Simulation summary

DFT (LDA) run on GaAlSb2 (Cm) finished: hole mass (harmonic mean over directions) = 0.115 m_e
rSCAN run on Ti2Si3C5 (R3m), -1.2% biaxial strain in the (0001) plane (remark: doubtful) finished: hole mass (harmonic mean over directions) = 0.732 m_e
r2SCAN+rVV10 run on half-Heusler titanium cobalt antimonide, at 4 GPa finished: hole mass (harmonic mean over directions) = 0.712 m_e; vs measured: TiCoSb (half-Heusler C1b, F-43m) at ambient pressure: hole mass 1.9 m_e (single crystal, heavy holes, ARPES)
DFT-PBEsol run on GeSi2O6 (C2/c) finished: hole mass (harmonic mean over directions) = 2.287 m_e
DFT-PBE run on KI (Pm-3m), +2.4% biaxial strain in the (110) plane finished: hole mass (harmonic mean over directions) = 0.913 m_e, energy relative to the unstrained cell = 2.616 meV/atom, mean in-plane stress, positive in tension = 0.406 GPa
PBE+D3(BJ) run on Ga3NSe3 (P-62m), at 1.5 GPa finished: hole mass (harmonic mean over directions) = 1.188 m_e
TASK run on titanium orthosilicate (F-43m), on the lattice of GeSiO4 (remark: doubtful) finished: hole mass (harmonic mean over directions) = 1.733 m_e
PW91 run on Sn3GeS8, two-dimensional crystal, +3% uniaxial strain along a shortest lattice vector finished: hole mass (harmonic mean over directions) = 0.579 m_e
DFT-PBEsol run on ZnMgSi2O6 (R3) (remark: doubtful) finished: hole mass (harmonic mean over directions) = 2.215 m_e
RPBE run on B2Te5 (I4/m) (remark: doubtful) finished: hole mass (harmonic mean over directions) = 0.431 m_e
r2SCAN+D3(BJ)-ATM run on Al2GeSiO7 (Cm) (remark: doubtful) finished: hole mass (harmonic mean over directions) = 1.897 m_e
DFT-r2SCAN run on manganous oxide (R-3m), -1.5% biaxial strain in the (0001) plane finished: hole mass (harmonic mean over directions) = 0.834 m_e, largest spin moment on one atom = 4.420 μB; vs measured: unstrained MnO (NaCl type, rhombohedrally distorted, R-3m): ordered moment 4.7 μB (for Mn)
DFT-r2SCAN run on calcium zirconium trioxide (Cm), -0.8% biaxial strain in the (010) plane (remark: doubtful) finished: hole mass (harmonic mean over directions) = 2.895 m_e
DFT-PBEsol run on tantalum(V) oxide (Cm), +1.5% uniaxial strain along [001] finished: hole mass (harmonic mean over directions) = 2.181 m_e
optB88-vdW run on SnZrHf2S8 (I-42m) finished: hole mass (harmonic mean over directions) = 0.633 m_e
DFT-PBE run on FeGa3 (P42/mnm) finished: hole mass (harmonic mean over directions) = 1.684 m_e
DFT (LDA) run on TiO2(B) (C2/m), +3% biaxial strain in the (001) plane (remark: doubtful) finished: hole mass (harmonic mean over directions) = 4.549 m_e; vs measured: unstrained TiO2 (anatase, I41/amd): hole mass 0.8 m_e
DFT-PBE run on GaTlZnO4 (R3m) (remark: doubtful) finished: hole mass (harmonic mean over directions) = 0.523 m_e
DFT-PBE run on Mo3WS3Te5 (Pm), +1.6% biaxial strain in the (001) plane finished: hole mass (harmonic mean over directions) = 1.430 m_e
DFT-PBEsol run on Zn3MgO4 (P3m1) finished: hole mass (harmonic mean over directions) = 0.678 m_e
PBE+D3(BJ) run on zirconium chloride (P2/c), at 6 GPa (remark: doubtful) finished: hole mass (harmonic mean over directions) = 1.156 m_e
DFT-r2SCAN run on Zn4S2SeTe (P1), P1 order with 58% unlike pairs finished: hole mass (harmonic mean over directions) = 0.313 m_e
DFT-PBE run on Al3YB2N6 (P3m1) finished: hole mass (harmonic mean over directions) = 0.776 m_e
rSCAN run on lutetium orthoaluminate (R3c) (remark: doubtful) finished: hole mass (harmonic mean over directions) = 0.935 m_e
DFT-PBE run on NbCu2KSe4 (Ama2), at 1 GPa (remark: doubtful) finished: hole mass (harmonic mean over directions) = 1.027 m_e
DFT-PBE run on NaLaTi2O6 (Amm2), +1.8% shear strain between [010] and [001] (remark: doubtful) finished: hole mass (harmonic mean over directions) = 1.310 m_e
optB86b-vdW+U run on Cr2NaKSe4 (C2/m), spins ferromagnetic finished: hole mass (harmonic mean over directions) = 0.497 m_e, largest spin moment on one atom = 3.355 μB
DFT (LDA) run on Al2NP (P-6m2) (remark: doubtful) finished: hole mass (harmonic mean over directions) = 1.160 m_e
DFT-PBEsol run on TlGaSeTe (Pm) (remark: doubtful: the gap is so narrow that the bands may be inverted) finished: hole mass (harmonic mean over directions) = 0.440 m_e
DFT-r2SCAN run on Ti2HfPb3O9 (Pm) (remark: doubtful) finished: hole mass (harmonic mean over directions) = 0.527 m_e
DFT-PBE run on LaScNb2O8 (I-4), +3% uniaxial strain along [001], other dimensions held (remark: doubtful) finished: hole mass (harmonic mean over directions) = 1.755 m_e
GLLB-SC run on Zr3SiO8 (P-43m) (remark: doubtful) finished: hole mass (harmonic mean over directions) = 2.888 m_e